Simulation summary

Formula, Symmetry, System, Functional, Remark, Result, experiment
rocksalt LaAs, Fm-3m, -, optB88-vdW, -, calculated band gap 0.00 eV, -
cubic perovskite CsCdF3, -, -, r2SCAN meta-GGA, -, volume 18.1 Å³ per atom, -
ordered Si0.5Ge0.5, P-6m2, -3.6% equibiaxial strain in (10-10), BLYP, -, volume 22.1 Å³ per atom, -
zincblende AlP, F-43m, -, PET-OMat-S (machine-learned potential), -, volume 20.9 Å³ per atom, -
hafnium tantalum carbide HfTaC2, P4/nmm, constrained to the HfZrC2 lattice, DFT (PBE), doubtful, density of states within about 0.2 eV of the Fermi level 0.305 states/eV per atom, -
beryllium zinc sulfide BeZnS2, P3m1, -, PET-MAD-S 1.6 (machine-learned potential), without LO-TO splitting, highest zone-center phonon 580 cm⁻¹, -
anatase TiO2, I4_1/amd, -, r2SCAN meta-GGA, -, calculated smallest direct gap 2.901 eV, smallest direct gap 3.5 eV (anatase)
zinc-blende GaP, F-43m, -, DFT (PBEsol), -, volume 20.1 Å³ per atom, volume 20.24 Å³/atom (diffraction)
ordered MgTe0.75Se0.25, Cm, -, PET-OMAD-S (machine-learned potential), -, formation energy -0.91 eV per atom, -
beta-CoAl, -, uniaxially strained by +1.5% along [110], r2SCAN meta-GGA, -, volume 11.4 Å³ per atom, -
AlBAs2, P-4m2, uniaxially strained by +1% along [100], DFT (PBEsol), -, longitudinal speed of sound in a polycrystal 6.396 km/s; transverse speed of sound in a polycrystal 3.786 km/s; elastic Debye temperature 475.1 K, -
beryllium cadmium zinc telluride BeCdZnTe3, P3m1, -, DFT (PBE), -, elastic Debye temperature 212.8 K, -
δ′-NbN, -, -1.2% equibiaxial strain in (0001), DFT (PBEsol), -, resistivity from phonons at 300 K (in the basal plane) 15.75 μΩ cm; resistivity from phonons at 300 K (along c) 12.94 μΩ cm; electron-phonon coupling constant λ 0.175; electrons' mean free path at 300 K 16.46 nm, "unstrained NbN (cubic, Fm-3m): resistivity 58 μΩ cm; unstrained NbN (phase not stated): electron–phonon coupling constant 0.95 (femtosecond pump-probe reflectivity)"
galena (PbS), Fm-3m, -, DFT (PBEsol), -, calculated band gap 0.19 eV, "band gap 0.41 eV (cubic, 298 K)"
CuPt-ordered In0.5Ga0.5P, -, -, PW91, -, electron effective mass 0.06 electron masses, "In0.5Ga0.5P (partially ordered, R3m): electron mass 0.08 m_e (film, from linear shift of interface free-electron to acceptor line in GaAs/In0.5Ga0.5P heterostructure, magneto-photoluminescence)"
TiNbMoC2, R3m, -, DFT (PBEsol), -, density of states within about 0.2 eV of the Fermi level 0.355 states/eV per atom; shear modulus (Hill average) 138.4 GPa; Young's modulus (Hill average) 349.2 GPa; elastic constant C11 471.3 GPa; elastic constant C12 101.2 GPa; elastic constant C13 151.8 GPa, -
Ti, P6/mmm, -, DFT (PBEsol), -, phonon-limited resistivity at 300 K 50.6 μΩ cm, "Ti (hcp, P63/mmc): resistivity 43.5 μΩ cm (298 K)"
B3N2As, I-4m2, -, DFT (PBE), -, volume 8.3 Å³ per atom, -
rock-salt CaSe, Fm-3m, -, PBEsol+D3, -, electron effective mass 0.35 electron masses, -
YVO4, I41/amd, -, PET-OMAD-S (machine-learned potential), -, bulk modulus 133 GPa, bulk modulus 138 GPa
α-LiAlO2, R-3m, -0.8% equibiaxial strain in (11-20), DFT (PBEsol), doubtful, hole mass (harmonic mean over directions) 1.645 m_e, -
B1 BaTe, -, uniaxially strained by -1.5% along [110], PBEsol on HSE06 bands with spin–orbit coupling, -, "electron mobility at 300 K (mean over directions) 57.35 cm²/(V s); electron mobility at 300 K (along the stress) 57.30 cm²/(V s); electron mobility at 300 K (across the stress, on average) 57.38 cm²/(V s); hole mobility at 300 K (mean over directions) 42.44 cm²/(V s); hole mobility at 300 K (along the stress) 48.83 cm²/(V s); hole mobility at 300 K (across the stress, on average) 39.25 cm²/(V s)", -
Na4MgZn3As4, I-42m, -, PBE0@PBE, -, calculated band gap 1.83 eV, -
rock-salt RbI, Fm-3m, -, DFT (PBEsol), -, Poisson's ratio (Hill average) 0.294; longitudinal speed of sound in a polycrystal 2.232 km/s; transverse speed of sound in a polycrystal 1.206 km/s; elastic Debye temperature 109.8 K, "Poisson's ratio 0.304 (NaCl structure, polycrystal, 298 K, Voigt-Reuss-Hill average of single-crystal constants, from single-crystal elastic constants), longitudinal speed of sound 2.245 km/s (298 K), transverse speed of sound 1.198 km/s (298 K), Debye temperature 102 K (from elastic constants)"